First-principles data

Within DFT (PBE), a neutral missing arsenic atom in Ga2In2AsP3 (space group R3m) (32-atom cell, from the pure elements) is found to have a defect formation enthalpy ΔHf of 1.8 eV.
GaInNSb (space group Cm) was studied in rVV10, where its average spacing between adjacent layers equals 8.747 Å.
In6P3SbAs2 (space group P31m) was studied in HSE06 hybrid DFT (remark: doubtful: it includes the strain energy of another functional's geometry), where its mixing energy relative to In2PAs and In2PSb in the P3m1 structure equals -0.267 meV/atom.
Cu2Sb-type MnAlGe (space group P4/nmm) was studied in DFT (PBEsol), where its lattice constant a equals 3.848 Å, its lattice constant c equals 5.833 Å, its mass density equals 5.944 g/cm^3, its average nearest-neighbor distance equals 2.507 Å and its shortest interatomic distance equals 2.503 Å. Experimentally, it has a = 3.91, c = 5.943 Å (tetragonal, X-ray diffraction) and a density of 5.65 g/cm³ (tetragonal).
Within DFT (PBEsol), the (010) surface of V2HfTa2C5 (space group Immm) (4.4 Å film) is found to have a calculated bandgap of 0.0 eV.
Within PET-OMat-S (machine-learned potential), a (1 1 0) slab of Ru2TiTa (space group P4/mmm) (4.4 Å film) is found to have a surface energy per unit area of 2.2 J/m^2.
Substitutional hafnium on the niobium site in NbTa2N3 (space group P-6) (1 in 6) was studied in DFT (PBE), where its lattice constant a equals 5.242 Å, its lattice constant c equals 2.928 Å, its mean distance between the dopant and its 6 nearest neighbours equals 2.212 Å and its relative change in volume per atom equals 0.461 %.
Within PBE+D3(BJ), substitutional tellurium on the bromine site in Au2BrI (space group Amm2) (1 in 8) is found to have a substitution energy E_sub of 0.9 eV.
paradamite (HZn2AsO5) was studied in r2SCAN meta-GGA (remark: doubtful: it includes the strain energy of another functional's geometry), where its E_f equals -1.5 eV atom⁻¹. Measurements on HZn2AsO5 (Pnnm) find a formation enthalpy of -1402 kJ/mol (powder, 298.15 K, acid-solution calorimetry in 5 N HCl).
K2LaScNb4O12 (space group I4/mmm) was studied in DFT (PBE) (remark: doubtful: the cell and its end members may not have kept one structure), where its mixing energy relative to KLaNb2O6 and KScNb2O6 in the P4/mmm structure equals -0.649 meV/atom.
A neutral missing magnesium atom (site 3 of 3) in Mg5Se2Te3 (space group C2/m) (40-atom cell, from the pure elements) was studied in MACE-MPA-0 (machine-learned potential), where its defect formation enthalpy ΔHf equals 2.2 eV.
Within DFT (PBE), substitutional bismuth on the silicon site (site 3 of 3) in Pd2Pt2GeSi3 (space group Pm) (under -1.6% of biaxial strain in the (001) plane (on the ordered crystal's own axes), 8.33% Bi) is found to have a density of electronic states g(E) within roughly 0.4 eV on either side of the Fermi level of 0.319 states/eV per atom.
Within r2SCAN meta-GGA, a 2D slab of WMo3Se6Te2 is found to have an average nearest-neighbor distance of 2.564 Å, an out-of-plane distance between the outermost atoms of 3.529 Å, a lattice constant a of 6.754 Å, a b of 11.69 Å, a W–neighbour distance averaged over the 6 closest atoms of 2.568 Å and a Mo–neighbour distance averaged over the 6 closest atoms of 2.587 Å.
Within SevenNet-0 (machine-learned potential), a neutral Co interstitial in V2CoNiSi2 (space group P-4m2) (24-atom cell, from the pure elements) is found to have a defect formation enthalpy ΔHf of -0.6 eV.
Within EAM (force field), a (0 0 1) slab of Mo2W (space group I4/mmm) (14.1 Å film) is found to have a surface energy per unit area of 2.4 J/m^2.
P substituting for Se in a sheet of WSe2 (under +1% of biaxial strain in its plane, 1 in 24) was studied in DFT (PBE) (remark: doubtful), where its work function equals 5.2 eV.